First-principles data

## In5GaSe6, sheet
HSE results
calculated widest DOS gap near the Fermi level EF: 2.282 eV
calculated gap between the highest occupied and lowest unoccupied levels: 2.282 eV

## tetragonal OSZr
r²SCAN results
calculated widest DOS gap near the Fermi level EF: 1.167 eV
calculated gap between the highest occupied and lowest unoccupied levels: 1.167 eV

## BiSbSeTe2 in R3m, rhombohedral, substitutional Zn on the Sb site, sublattice concentration 1/7
GGA-PBE results
calculated widest DOS gap near the Fermi level EF: 0.206 eV
calculated gap between the highest occupied and lowest unoccupied levels: 0.000 eV

## Li6VCl8 in Fm-3m, neutral Cl vacancy (6-fold site), 30-atom cell
HSE results
calculated widest DOS gap near the Fermi level EF: 2.260 eV
calculated gap between the highest occupied and lowest unoccupied levels: 0.969 eV
net magnetic moment of the simulation cell (spin only): 6.992 Bohr magnetons
maximum local spin moment: 2.656 Bohr magnetons

## ordered Ge1.5Si1.5N4 in Imm2, orthorhombic, substitutional Al on the Ge site (4-fold site), sublattice concentration 1/6
LDA results
calculated widest DOS gap near the Fermi level EF: 2.139 eV
calculated gap between the highest occupied and lowest unoccupied levels: 0.000 eV

## halite (ClNa), neutral missing Na atom, 32-atom supercell
GGA-PBE results
calculated widest DOS gap near the Fermi level EF: 5.179 eV
calculated gap between the highest occupied and lowest unoccupied levels: 0.000 eV
experimental value: undoped ClNa (ClNa type, Fm-3m): band gap 8.5 eV

## WMoS4 in P-6m2, Cr substituting for W, 1 in 4
r²SCAN+D3(BJ) results
remark: doubtful
calculated widest DOS gap near the Fermi level EF: 0.759 eV
calculated gap between the highest occupied and lowest unoccupied levels: 0.759 eV
experimental value: undoped WMoS4 (alloy, P63/mmc): band gap 1.4 eV (photoluminescence at ambient conditions)

## HfZr3O8 in Pmm2, neutral O vacancy (site 5 of 6), 24-atom cell
GGA-PBE results
calculated widest DOS gap near the Fermi level EF: 2.597 eV
calculated gap between the highest occupied and lowest unoccupied levels: 0.966 eV

## Sc2InGaO6 in P-3m1, neutral O vacancy (next to 3 Ga and 1 Sc), 30-atom cell
PBE0 results
calculated widest DOS gap near the Fermi level EF: 3.320 eV
calculated gap between the highest occupied and lowest unoccupied levels: 3.320 eV

## ordered Ga0.875Al0.125As in Pm, monoclinic, neutral missing As atom (site 5 of 6), 32-atom supercell
r²SCAN+D4 results
remark: doubtful: the moment doesn't fit the electron count, so bands are partly filled on this k-mesh
calculated widest DOS gap near the Fermi level EF: 0.344 eV
calculated gap between the highest occupied and lowest unoccupied levels: 0.000 eV

## AuF6Li in R-3, rhombohedral, substitutional Ag on the Au site, sublattice concentration 1/4
HSE results
calculated widest DOS gap near the Fermi level EF: 2.995 eV
calculated gap between the highest occupied and lowest unoccupied levels: 2.995 eV

## theta-Al2O3 in C2/m, monoclinic
HSE06@PBE results
calculated widest DOS gap near the Fermi level EF: 6.493 eV
calculated gap between the highest occupied and lowest unoccupied levels: 6.493 eV
experimental value: band gap 7.4 eV (θ)

## O3SnZn in R32, rhombohedral, neutral missing Zn atom, 40-atom supercell
HSE results
calculated widest DOS gap near the Fermi level EF: 1.868 eV
calculated gap between the highest occupied and lowest unoccupied levels: 0.558 eV
net magnetic moment of the simulation cell (spin only): 2 Bohr magnetons
maximum local spin moment: 0.300 Bohr magnetons
experimental value: undoped O3SnZn (R-3): band gap 3.7 eV (powder, optical absorption)

## Si2SnGe in P-4m2
HSE06@PBE results
calculated widest DOS gap near the Fermi level EF: 0.587 eV
calculated gap between the highest occupied and lowest unoccupied levels: 0.587 eV

## Li2TaNbO6 in R3, Ti substituting for Ta, 1 in 4
GGA-PBE results
calculated widest DOS gap near the Fermi level EF: 3.331 eV
calculated gap between the highest occupied and lowest unoccupied levels: 0.000 eV

## tetragonal BaO2 in I4/mmm, tetragonal
HSE results
calculated widest DOS gap near the Fermi level EF: 3.926 eV
calculated gap between the highest occupied and lowest unoccupied levels: 3.926 eV

## Mg3S2Se in P3m1
GGA-PBEsol results
calculated widest DOS gap near the Fermi level EF: 2.614 eV
calculated gap between the highest occupied and lowest unoccupied levels: 2.614 eV

## Ga3InSSe3 in P3m1, trigonal, substitutional As on the Se site (site 1 of 3), sublattice concentration 1/12
PBE+D3(BJ) results
remark: doubtful: the moment doesn't fit the electron count, so bands are partly filled on this k-mesh
calculated widest DOS gap near the Fermi level EF: 0.385 eV
calculated gap between the highest occupied and lowest unoccupied levels: 0.000 eV

## ordered Hf0.5Zr0.5O2 in P21/m, monoclinic, neutral missing O atom (site 1 of 4), 24-atom supercell
HSE06@PBE results
calculated widest DOS gap near the Fermi level EF: 3.533 eV
calculated gap between the highest occupied and lowest unoccupied levels: 1.883 eV

## Cd2MgS2Se in Cm, monoclinic, neutral native Mg interstitial, biaxially strained by -2.4% in the (11-20) plane (ordered-cell indices), supercell of 24 atoms
HSE06@PBE results
calculated widest DOS gap near the Fermi level EF: 1.298 eV
calculated gap between the highest occupied and lowest unoccupied levels: 1.298 eV

## orthorhombic MgSiN2 in Pna21, S substituting for N (site 1 of 2), 1 in 16
r²SCAN results
calculated widest DOS gap near the Fermi level EF: 3.792 eV
calculated gap between the highest occupied and lowest unoccupied levels: 0.000 eV
experimental value: undoped MgSiN2 (Pna21): band gap 5.6 eV (X-ray emission and absorption)

## Ge6Si5Sn in Cm, monoclinic, neutral Sn-on-Si antisite defect (site 4 of 5), 36-atom supercell
optB88-vdW results
calculated widest DOS gap near the Fermi level EF: 0.362 eV
calculated gap between the highest occupied and lowest unoccupied levels: 0.362 eV

## HNa2O4P in P21, monoclinic, substitutional Cl on the O site (site 4 of 4), sublattice concentration 1/16
HSE06@PBE results
calculated widest DOS gap near the Fermi level EF: 2.051 eV
calculated gap between the highest occupied and lowest unoccupied levels: 2.011 eV
net magnetic moment of the simulation cell (spin only): 1 Bohr magnetons
maximum local spin moment: 0.246 Bohr magnetons

## phenacite-type Ge3N4, substitutional C on the N site (site 2 of 2), sublattice concentration 1/16
PBE0@PBE results
remark: doubtful
calculated widest DOS gap near the Fermi level EF: 2.507 eV

## C5GeSi6 in P31m, trigonal, neutral missing Si atom (site 1 of 3), 36-atom supercell
GGA-PBE results
calculated widest DOS gap near the Fermi level EF: 0.543 eV
calculated gap between the highest occupied and lowest unoccupied levels: 0.000 eV

## PbSSe2Sn2 in P3m1, trigonal, substitutional Bi on the Pb site, sublattice concentration 1/4
LAK results
calculated widest DOS gap near the Fermi level EF: 0.439 eV
calculated gap between the highest occupied and lowest unoccupied levels: 0.000 eV

## Al3GaIn2N6 in Cm, monoclinic, neutral missing N atom (next to 2 Al, 1 Ga and 1 In), 36-atom supercell
r²SCAN results
calculated widest DOS gap near the Fermi level EF: 2.290 eV
calculated gap between the highest occupied and lowest unoccupied levels: 0.000 eV

## NbPO5 in P4/nmm, As substituting for P, 1 in 4
GGA-PBE results
calculated widest DOS gap near the Fermi level EF: 3.293 eV
calculated gap between the highest occupied and lowest unoccupied levels: 3.293 eV

## demicheleite-(Br) (BiBrS), substitutional Te on the Br site, dopant: Te, 25%
HSE06+D3(BJ) results
calculated widest DOS gap near the Fermi level EF: 0.855 eV
calculated gap between the highest occupied and lowest unoccupied levels: 0.000 eV
net magnetic moment of the simulation cell (spin only): 0.999 Bohr magnetons
maximum local spin moment: 0.498 Bohr magnetons
experimental value: undoped BiBrS (Pnma): optical gap 1.96 eV (optical absorption)

## SiGe in C2/c, neutral Ge-on-Si antisite, 64-atom cell
HSE06@PBE results
calculated widest DOS gap near the Fermi level EF: 1.092 eV
calculated gap between the highest occupied and lowest unoccupied levels: 1.092 eV
experimental value: Si0.5Ge0.5 (alloy, amorphous): optical gap 1.45 eV (film, hydrogenated a-Si,Ge:H, about 50 at.% Ge, glow discharge, Tauc plot)

## Cd6SSe5 in R3, rhombohedral
AM05 results
calculated widest DOS gap near the Fermi level EF: 0.661 eV
calculated gap between the highest occupied and lowest unoccupied levels: 0.661 eV

## TiO2 in P3121
r²SCAN+D3(BJ)-ATM results
calculated widest DOS gap near the Fermi level EF: 3.806 eV
calculated gap between the highest occupied and lowest unoccupied levels: 3.806 eV
experimental value: TiO2 (tetragonal): band gap 3.1 eV